crystal & symmetry & experiment & method & remark & result \\
\hline
MoO2 & C2/m & - & r2SCAN+U & - & maximum on-site magnetic moment 1.30 μB; saturation magnetization 0.63 T; spin polarization ratio at the Fermi energy (absolute value) 100 %; lowest energy among non-FM spin configurations, referenced to FM 24 meV per magnetic atom \\
Sr$_4$Mn$_3$O$_8$Cl$_2$ & I4/mmm, tetragonal & - & DFT-r2SCAN & - & maximum on-site magnetic moment 3.07 μB; saturation magnetization 0.00 T; lowest energy among non-FM spin configurations, referenced to FM -14 meV per magnetic atom \\
AlV$_2$O$_4$ & I4$_1$/amd, tetragonal & - & r2SCAN+U & - & maximum on-site magnetic moment 1.83 μB; spin polarization ratio at the Fermi energy (absolute value) 0.0 % \\
Be$_2$B$_9$N$_9$ & R3m, rhombohedral & - & DFT-r2SCAN & - & maximum on-site magnetic moment 0.10 μB; saturation magnetization 0.03 T; spin polarization ratio at the Fermi energy (absolute value) 30 %; lowest energy among non-FM spin configurations, referenced to FM 48 meV per magnetic atom \\
Mn$_2$(CO$_3$)(SeO$_3$) & P2$_1$/m, monoclinic & - & r2SCAN+U & - & maximum on-site magnetic moment 4.28 μB; saturation magnetization 0.00 T; lowest energy among non-FM spin configurations, referenced to FM -18 meV per magnetic atom \\
CeNiPt$_4$ & P$\bar{6}$m2, hexagonal & - & DFT-r2SCAN & - & maximum on-site magnetic moment 0.86 μB; saturation magnetization 0.00 T; spin polarization ratio at the Fermi energy (absolute value) 0.0 % \\
KLiMn2O5 & P1 & - & r2SCAN+U & the magnetic order is undecided & maximum on-site magnetic moment 2.61 μB; saturation magnetization 0.63 T; lowest energy among non-FM spin configurations, referenced to FM 0.0 meV per magnetic atom \\
CoMnS2 & I-42d & - & DFT-r2SCAN & - & maximum on-site magnetic moment 4.06 μB; saturation magnetization 0.30 T; lowest energy among non-FM spin configurations, referenced to FM -249 meV per magnetic atom \\
Ba$_2$SrTaO$_6$ & I4/m, tetragonal & - & DFT-r2SCAN & - & maximum on-site magnetic moment 0.20 μB; saturation magnetization 0.07 T; lowest energy among non-FM spin configurations, referenced to FM 7 meV per magnetic atom \\
CuMn$_2$(HAsO$_4$)$_2$(OH)$_2$ & P2$_1$/c, monoclinic & - & DFT-r2SCAN & - & maximum on-site magnetic moment 4.15 μB; saturation magnetization 0.00 T; lowest energy among non-FM spin configurations, referenced to FM -2 meV per magnetic atom \\
iron monoxide (FeO) & Amm2, orthorhombic & FeO (Fm-3m): ordered moment 4.03 μB (for Fe, for the composition Fe₀.₉₉O, at 8 K, by neutron diffraction, on a powder) & r2SCAN+U & - & maximum on-site magnetic moment 3.41 μB; saturation magnetization 0.00 T; lowest energy among non-FM spin configurations, referenced to FM -53 meV per magnetic atom \\
TiFe$_6$Ge$_6$ & P6/mmm, hexagonal & ordered moment 1.68 μB (for Fe, 2 K, powder neutron diffraction) & DFT-r2SCAN & - & maximum on-site magnetic moment 2.51 μB; saturation magnetization 0.00 T; spin polarization ratio at the Fermi energy (absolute value) 0.0 %; lowest energy among non-FM spin configurations, referenced to FM -31 meV per magnetic atom \\